DFT results

When ordered Mg2PtIn0.5Al0.5(11-20) (P-6m2, #187) (11.2 Å film) is calculated with PBEsol, the calculated band gap is 0.0 eV.

We ran HSE06 on InPt2Sc(110) (P4/mmm, #123) (12.1 Å film) and found that its calculated band gap is 0.0 eV.

We ran HSE06 on Al2S2Se2Sr (Cccm, #66) and found that its calculated band gap is 4.4 eV.

When AgAsS(001) (Pnma, #62) (8.9 Å film) is calculated with LDA, the calculated band gap is 0.0 eV.

When UNi4Pt (R3m) is calculated with HISS, the calculated band gap is 0.0 eV.

When Rb2Te5(110) (C2/m, #12) (13.5 Å film) is calculated with HSE06, the calculated band gap is 1.5 eV.

When AgHf2Nb (P4/mmm, #123) is calculated with r2SCAN, the calculated band gap is 0.0 eV.

When Br4Cl2MnTl2 (I4/mmm, #139) is calculated with PBEsol, the calculated band gap is 0.5 eV.

We ran r2SCAN+SOC on IrRh3(110) (Pmmm, #47) (8.8 Å film) and found that its calculated band gap is 0.0 eV.

We ran HSE06+D3 on a sheet of GaAlSeS (P3m1) (4 layers) and found that its calculated band gap is 1.2 eV.

When AlB2-type B2Gd is calculated with PBEsol+U, the calculated band gap is 0.0 eV.

We ran LDA on an ultrathin sheet of I3La (Cmcm, #63) (2 layers) and found that its calculated band gap is 1.9 eV. As measured, bulk I3La (Cmcm) has a band gap of 3.3 eV.

When Al2GeLa8(001) (C2/m, #12) (6.7 Å film) is calculated with HSE06, the calculated band gap is 0.0 eV.

When S6Sc5Y (C2/m, #12) is calculated with HISS+SOC, the calculated band gap is 0.0 eV.

We ran HSE06 on CHfSiZr(110) (P4/mmm, #123) (12.5 Å film) and found that its calculated band gap is 0.0 eV.

We ran HSE06 on ordered InAs0.2Sb0.8(11-20) (R-3m, #166) (8.4 Å film) and found that its calculated band gap is 0.0 eV.